Computed values

Q: What does DFT-PBE give for a film, in (100) orientation, of Ga2Al2P3Cl3 (film thickness ~10 Å, plane indexed on the ordered lattice, As replacing the outermost P atoms)?
A: The CBM depth below vacuum is 4.0 eV.

Q: What does DFT-r2SCAN give for VMo3N4 (space group P-3m1)?
A: The average DOS within approximately ±0.4 eV of the Fermi level is 0.413 states/eV per atom.

Q: What does PBE+D3(BJ) give for an isolated sheet of BiSbSTe2 (space group R3m) (1L nanosheet)?
A: The mean nearest-neighbour (NN) spacing is 2.962 Å, the geometric thickness (center to center of the outermost atoms) is 6.969 Å and the a is 4.172 Å.

Task: estimate the DFT-PBE result for half-Heusler CdCuSb.
Answer: a 6.375 Å
Experiment gives CdCuSb (F-43m) a = 6.262 Å (cubic fluorite-like).

Q: What does PBE+D3(BJ) give for NbWSe4 (space group C2/m)?
A: The average spacing between neighboring layers is 6.295 Å.

Task: estimate the PBE+D3(BJ) result for a sheet of TaSe2 (space group P63/mmc) (4 layers).
Answer: average DOS within approximately ±0.2 eV of the Fermi level 0.804 states/eV per atom

Q: What does PET-OMat-S (machine-learned potential) give for yttrium hexaboride (space group Pm-3m)?
A: The ΔHf is -0.4 eV atom⁻¹.

Q: What does PET-OMat-S (machine-learned potential) give for FeSi-type RuSi (space group P213)?
A: The ΔHf is -0.6 eV atom⁻¹.
In the lab, RuSi (phase not stated) shows a formation enthalpy of -84.5 kJ/mol (298 K).

Q: What does DFT (LDA) give for a sheet of WMoSSe3 (space group Cm) (1 layer)?
A: The hole conductivity effective mass (directional harmonic mean) is 0.551 mₑ.

Task: estimate the DFT-PBE result for ScTi3N4 (space group Pm-3m) (remark: doubtful).
Answer: average DOS within approximately ±0.4 eV of the Fermi level 0.394 states/eV per atom

Q: What does DFT (LDA) give for a sheet of GaSe (space group P-6m2) (2 layers)?
A: The computed band gap Eg is 1.5 eV.
Measurements on GaSe (trilayer, P-6m2) find a band gap of 2.3 eV (few layers, film, 3 layers, scanning tunnelling spectroscopy).

Q: What does DFT-r2SCAN give for the (0001) surface plane of Li3Ga2 (space group R-3m) (9.2 Å thick film)?
A: The average DOS within approximately ±0.2 eV of the Fermi level is 0.447 states/eV per atom.